crystal  symmetry  system  experiment  method  remark  result
Al4AsP2Sb  R3m  -1.5% biaxial strain parallel to (0001)  -  DFT-r2SCAN  -  lattice constant a 3.965 Å; lattice constant c 39.90 Å; density 3.361 g/cm³; mean distance to the nearest neighbour 2.417 Å; shortest distance from Sb to its first shell of neighbours 2.551 Å; longest distance from Sb to its first shell of neighbours 2.651 Å
Cs4CuO2RbS  P4/mmm  -  -  r2SCAN+D4  doubtful  mean electronic relative permittivity 3.275; long-wavelength refractive index (mean over directions) 1.810
RhIn  P63/mmc  on the lattice of PdIn  -  DFT (LDA)  -  density of states within about 0.2 eV of the Fermi level 0.956 states/eV per atom
ytterbium niobium oxide (Yb6NbO12)  R-3  -  -  DFT-r2SCAN  doubtful: two programs disagree under PBEsol  formation energy -3.2 eV/atom
intermetallic MgSc3Pt2  P4/mmm  -  -  PET-MAD-S 1.6 (machine-learned potential)  -  formation energy -0.9 eV/atom
Au4BiSbSn2  I4/mmm  -  -  DFT-r2SCAN  doubtful: it includes the strain energy of another functional's geometry  formation energy 0.0 eV/atom
rubidium hexafluoroiridate(V) (RbIrF6)  R-3m  with the lattice vectors of KIrF6  -  DFT-r2SCAN  without LO-TO splitting  highest zone-center phonon frequency 674 cm-1
barium calcium cadmium arsenide (BaCaCdAs2)  Cmc2_1  -  -  PET-MAD-S 1.6 (machine-learned potential)  -  shear modulus (Hill average) 28.60 GPa; Young's modulus (Hill average) 70.29 GPa; Poisson's ratio (Hill average) 0.229; longitudinal speed of sound in a polycrystal 3.976 km/s; transverse speed of sound in a polycrystal 2.357 km/s; elastic Debye temperature 254.8 K
intermetallic FeRh3Al2  P4/mmm  [100] axis strained uniaxially by +1.5%  -  PBEsol+SOC  -  net magnetic moment 0.7 μB/atom
silver indium gallium telluride (Ag3In2GaTe6)  C2  -  -  PBE0  doubtful: it includes the strain energy of another functional's geometry  energy of mixing from AgGaTe2 and AgInTe2 in the P-4m2 structure -0.878 meV/atom
lead bismuth niobium oxide (Pb2BiNbO6)  C2/m  -  -  DFT-PBEsol  without LO-TO splitting  highest zone-center phonon frequency 718 cm-1
In2AlAs2Sb  I-4m2  -  -  PET-MAD-S 1.6 (machine-learned potential)  -  elastic constant C44 36.26 GPa; Poisson's ratio (Hill average) 0.290; Vickers hardness (empirical estimate) 4.164 GPa; longitudinal speed of sound in a polycrystal 4.253 km/s; transverse speed of sound in a polycrystal 2.314 km/s; elastic Debye temperature 251.9 K
intermetallic CaIn2Zn3  P4/mmm  -  -  DFT-r2SCAN  -  lattice constant a 3.640 Å; lattice constant c 9.685 Å; density 6.030 g/cm³; mean distance to the nearest neighbour 2.935 Å; mean distance from In to its 14 nearest neighbours 3.177 Å
CsRbAgSb  Ama2  +1.5% biaxial strain in the (001) plane  -  MN12-SX  -  computed band gap 1.2 eV
CaCu5-type Pt5Sr  -  -  -  WC  -  density of states within about 0.2 eV of the Fermi level 0.610 states/eV per atom
La2PdAl6  P-3m1  -  -  optB88-vdW  -  volume 21 Å³/atom
Ca3SSe2  P-3m1  -  -  DFT-PBEsol  -  lowest optical phonon at the zone centre (negative if imaginary) 98.88 cm⁻¹; mean electronic relative permittivity 5.648; mean lattice thermal conductivity at 300 K 8.264 W/(m K); lattice thermal conductivity across the c axis at 300 K 8.587 W/(m K); lattice thermal conductivity along the c axis at 300 K 7.618 W/(m K); mean lattice thermal conductivity at 300 K with a single isotope of each element 8.691 W/(m K)
Li2O  Fm-3m  +0.5% uniaxial strain along [001]  unstrained Li2O (Fm-3m): volume = 8.18 Å³/atom (diffraction)  DFT-r2SCAN  -  volume 8 Å³/atom
Br3Cl3STl2  Fmm2  -  -  DFT-HSE06  -  mean distance from Br to its nearest neighbour 2.477 Å
rubidium molybdenum fluoride (RbMoF6)  R-3  -  formation enthalpy = -2099 kJ/mol (298 K, alkaline hypochlorite hydrolysis calorimetry)  DFT-r2SCAN  -  formation energy -2.9 eV/atom
strontium copper gallium nitride (SrCuGaN)  P4/nmm  -  -  PET-MAD-S 1.6 (machine-learned potential)  without LO-TO splitting  highest zone-center phonon frequency 732 cm-1
L12 Co3Pt  -  -  -  HISS  doubtful: the cell isn't fully relaxed  density of states within about 0.4 eV of the Fermi level 0.385 states/eV per atom; spin polarisation near the Fermi level -60.33 %; largest spin moment on one atom 2.237 μB
PbS2Se3Sn4  Imm2  -  -  DFT-PBEsol  doubtful: the cell and its end members may not have kept one structure  energy of mixing from Pb5S2Se3 and Sn5S2Se3 in the Immm structure 0.700 meV/atom
Pb3S2SnTe2  P3m1  6 GPa  -  vdW-DF3-opt2  -  density of states within about 0.2 eV of the Fermi level 0.371 states/eV per atom